{"formula": "hexagonal As2 Hf3 Ru3 Sb1", "sg": "No. 189", "xc": "a learned potential, harmonic, on a structure that the potential relaxed and DFT didn't", "frequency of the softest zone-centre optic mode with a machine-learning interatomic potential (negative when imaginary) [cm^-1]": -27, "ω_max(Γ) (MLIP, no LO-TO splitting) [cm^-1]": 272, "MLIP-predicted frequency of the softest cell-doubling mode (negative for an unstable mode) [cm^-1]": 41, "MLIP minimum phonon frequency ω_min (negative if imaginary, otherwise 0) [cm^-1]": -27, "highest phonon frequency from a machine-learned interatomic potential [cm^-1]": 292}
{"formula": "NaH", "sg": "Fm-3m", "case": "element: Na", "xc": "PET-MAD, harmonic (on a structure that the potential relaxed and DFT didn't)", "frequency of the softest zone-centre optic mode with a machine-learning interatomic potential (negative when imaginary) [cm^-1]": 485, "ω_max(Γ) (MLIP, no LO-TO splitting) [cm^-1]": 485, "MLIP-predicted frequency of the softest cell-doubling mode (negative for an unstable mode) [cm^-1]": 123, "MLIP minimum phonon frequency ω_min (negative if imaginary, otherwise 0) [cm^-1]": 0, "highest phonon frequency from a machine-learned interatomic potential [cm^-1]": 894, "⟨ωph⟩ (ML potential) [cm^-1]": 424, "experiment": "highest zone-centre phonon 500.3 cm⁻¹ (powder, zone-centre TO phonon)"}
{"formula": "tetragonal Li1 Na2 P1 S4", "sg": "No. 121", "xc": "a learned potential, harmonic, on a structure that the potential relaxed and DFT didn't", "frequency of the softest zone-centre optic mode with a machine-learning interatomic potential (negative when imaginary) [cm^-1]": 77, "ω_max(Γ) (MLIP, no LO-TO splitting) [cm^-1]": 559, "MLIP-predicted frequency of the softest cell-doubling mode (negative for an unstable mode) [cm^-1]": 8, "MLIP minimum phonon frequency ω_min (negative if imaginary, otherwise 0) [cm^-1]": 0, "highest phonon frequency from a machine-learned interatomic potential [cm^-1]": 591, "⟨ωph⟩ (ML potential) [cm^-1]": 240}
{"formula": "MoO3", "sg": "Pmc21", "xc": "a learned potential, harmonic, on a structure that the potential relaxed and DFT didn't", "frequency of the softest zone-centre optic mode with a machine-learning interatomic potential (negative when imaginary) [cm^-1]": -48, "ω_max(Γ) (MLIP, no LO-TO splitting) [cm^-1]": 1019, "MLIP-predicted frequency of the softest cell-doubling mode (negative for an unstable mode) [cm^-1]": -53, "MLIP minimum phonon frequency ω_min (negative if imaginary, otherwise 0) [cm^-1]": -53, "highest phonon frequency from a machine-learned interatomic potential [cm^-1]": 1031, "experiment": "MoO3 (α, orthorhombic, Pnma): highest zone-centre phonon 995 cm⁻¹ (powder, Raman-active modes only, Raman scattering)"}
{"formula": "hexagonal Ag3 Ga2 Y1", "sg": "No. 191", "case": "element: Y", "xc": "PET-MAD, harmonic, on a structure that the potential relaxed and DFT didn't", "frequency of the softest zone-centre optic mode with a machine-learning interatomic potential (negative when imaginary) [cm^-1]": 9, "ω_max(Γ) (MLIP, no LO-TO splitting) [cm^-1]": 227, "MLIP-predicted frequency of the softest cell-doubling mode (negative for an unstable mode) [cm^-1]": -15, "MLIP minimum phonon frequency ω_min (negative if imaginary, otherwise 0) [cm^-1]": -15, "highest phonon frequency from a machine-learned interatomic potential [cm^-1]": 254}
{"formula": "tetragonal Ba1 K1 N4 Nb2", "sg": "No. 99", "xc": "a learned potential, harmonic, on a structure that the potential relaxed and DFT didn't", "frequency of the softest zone-centre optic mode with a machine-learning interatomic potential (negative when imaginary) [cm^-1]": 72, "ω_max(Γ) (MLIP, no LO-TO splitting) [cm^-1]": 879, "MLIP-predicted frequency of the softest cell-doubling mode (negative for an unstable mode) [cm^-1]": -10, "MLIP minimum phonon frequency ω_min (negative if imaginary, otherwise 0) [cm^-1]": -88, "highest phonon frequency from a machine-learned interatomic potential [cm^-1]": 881}
{"formula": "tetragonal Ba2 O8 Si2 Zr1", "sg": "No. 100", "xc": "a learned potential, harmonic, on a structure that the potential relaxed and DFT didn't", "frequency of the softest zone-centre optic mode with a machine-learning interatomic potential (negative when imaginary) [cm^-1]": 46, "ω_max(Γ) (MLIP, no LO-TO splitting) [cm^-1]": 1053, "MLIP-predicted frequency of the softest cell-doubling mode (negative for an unstable mode) [cm^-1]": -26, "MLIP minimum phonon frequency ω_min (negative if imaginary, otherwise 0) [cm^-1]": -38, "highest phonon frequency from a machine-learned interatomic potential [cm^-1]": 1121}
{"formula": "hexagonal Cu1 Ge1 O7 Tb3", "sg": "No. 173", "xc": "a learned potential, harmonic, on a structure that the potential relaxed and DFT didn't", "frequency of the softest zone-centre optic mode with a machine-learning interatomic potential (negative when imaginary) [cm^-1]": 66, "ω_max(Γ) (MLIP, no LO-TO splitting) [cm^-1]": 786, "MLIP-predicted frequency of the softest cell-doubling mode (negative for an unstable mode) [cm^-1]": 57, "MLIP minimum phonon frequency ω_min (negative if imaginary, otherwise 0) [cm^-1]": 0, "highest phonon frequency from a machine-learned interatomic potential [cm^-1]": 809, "⟨ωph⟩ (ML potential) [cm^-1]": 323}
{"formula": "rhombohedral scandium orthoborate", "sg": "No. 167", "xc": "a learned potential, harmonic, on a structure that the potential relaxed and DFT didn't", "frequency of the softest zone-centre optic mode with a machine-learning interatomic potential (negative when imaginary) [cm^-1]": 199, "ω_max(Γ) (MLIP, no LO-TO splitting) [cm^-1]": 1252, "MLIP-predicted frequency of the softest cell-doubling mode (negative for an unstable mode) [cm^-1]": 130, "MLIP minimum phonon frequency ω_min (negative if imaginary, otherwise 0) [cm^-1]": 0, "highest phonon frequency from a machine-learned interatomic potential [cm^-1]": 1431, "⟨ωph⟩ (ML potential) [cm^-1]": 550}
{"formula": "hexagonal Be5 Pd2 Y1", "sg": "No. 187", "xc": "a learned potential, harmonic, on a structure that the potential relaxed and DFT didn't", "frequency of the softest zone-centre optic mode with a machine-learning interatomic potential (negative when imaginary) [cm^-1]": 107, "ω_max(Γ) (MLIP, no LO-TO splitting) [cm^-1]": 699, "MLIP-predicted frequency of the softest cell-doubling mode (negative for an unstable mode) [cm^-1]": 73, "MLIP minimum phonon frequency ω_min (negative if imaginary, otherwise 0) [cm^-1]": 0, "highest phonon frequency from a machine-learned interatomic potential [cm^-1]": 699, "⟨ωph⟩ (ML potential) [cm^-1]": 328}
{"formula": "rhombohedral Ca2 N1 Na1", "sg": "No. 166", "xc": "a learned potential, harmonic, on a structure that the potential relaxed and DFT didn't", "frequency of the softest zone-centre optic mode with a machine-learning interatomic potential (negative when imaginary) [cm^-1]": 30, "ω_max(Γ) (MLIP, no LO-TO splitting) [cm^-1]": 387, "MLIP-predicted frequency of the softest cell-doubling mode (negative for an unstable mode) [cm^-1]": 14, "MLIP minimum phonon frequency ω_min (negative if imaginary, otherwise 0) [cm^-1]": 0, "highest phonon frequency from a machine-learned interatomic potential [cm^-1]": 473, "⟨ωph⟩ (ML potential) [cm^-1]": 211}
{"formula": "tetragonal Ba2 O1 Pt1", "sg": "No. 119", "xc": "PET-MAD, harmonic (on a structure that the potential relaxed and DFT didn't)", "frequency of the softest zone-centre optic mode with a machine-learning interatomic potential (negative when imaginary) [cm^-1]": 51, "ω_max(Γ) (MLIP, no LO-TO splitting) [cm^-1]": 346, "MLIP-predicted frequency of the softest cell-doubling mode (negative for an unstable mode) [cm^-1]": -10, "MLIP minimum phonon frequency ω_min (negative if imaginary, otherwise 0) [cm^-1]": -10, "highest phonon frequency from a machine-learned interatomic potential [cm^-1]": 401}
{"formula": "tetragonal Ca2 Cu1 H5", "sg": "No. 107", "xc": "PET-MAD, harmonic (on a structure that the potential relaxed and DFT didn't)", "frequency of the softest zone-centre optic mode with a machine-learning interatomic potential (negative when imaginary) [cm^-1]": 107, "ω_max(Γ) (MLIP, no LO-TO splitting) [cm^-1]": 1534, "MLIP-predicted frequency of the softest cell-doubling mode (negative for an unstable mode) [cm^-1]": -538, "MLIP minimum phonon frequency ω_min (negative if imaginary, otherwise 0) [cm^-1]": -538, "highest phonon frequency from a machine-learned interatomic potential [cm^-1]": 1541}
{"formula": "cubic potassium tetraselenoantimonate", "sg": "No. 217", "case": "element: K", "xc": "a learned potential, harmonic, on a structure that the potential relaxed and DFT didn't", "frequency of the softest zone-centre optic mode with a machine-learning interatomic potential (negative when imaginary) [cm^-1]": 60, "ω_max(Γ) (MLIP, no LO-TO splitting) [cm^-1]": 252, "MLIP-predicted frequency of the softest cell-doubling mode (negative for an unstable mode) [cm^-1]": -27, "MLIP minimum phonon frequency ω_min (negative if imaginary, otherwise 0) [cm^-1]": -27, "highest phonon frequency from a machine-learned interatomic potential [cm^-1]": 264}
{"formula": "hexagonal Mo3 Si1 Te3", "sg": "No. 176", "case": "element: Te", "xc": "a learned potential, harmonic, on a structure that the potential relaxed and DFT didn't", "frequency of the softest zone-centre optic mode with a machine-learning interatomic potential (negative when imaginary) [cm^-1]": 63, "ω_max(Γ) (MLIP, no LO-TO splitting) [cm^-1]": 391, "MLIP-predicted frequency of the softest cell-doubling mode (negative for an unstable mode) [cm^-1]": 34, "MLIP minimum phonon frequency ω_min (negative if imaginary, otherwise 0) [cm^-1]": 0, "highest phonon frequency from a machine-learned interatomic potential [cm^-1]": 404, "⟨ωph⟩ (ML potential) [cm^-1]": 183}
{"formula": "tetragonal Cu1 Ga1 Pd2", "sg": "No. 139", "xc": "a learned potential, harmonic, on a structure that the potential relaxed and DFT didn't", "frequency of the softest zone-centre optic mode with a machine-learning interatomic potential (negative when imaginary) [cm^-1]": 124, "ω_max(Γ) (MLIP, no LO-TO splitting) [cm^-1]": 227, "MLIP-predicted frequency of the softest cell-doubling mode (negative for an unstable mode) [cm^-1]": 18, "MLIP minimum phonon frequency ω_min (negative if imaginary, otherwise 0) [cm^-1]": 0, "highest phonon frequency from a machine-learned interatomic potential [cm^-1]": 246, "⟨ωph⟩ (ML potential) [cm^-1]": 154}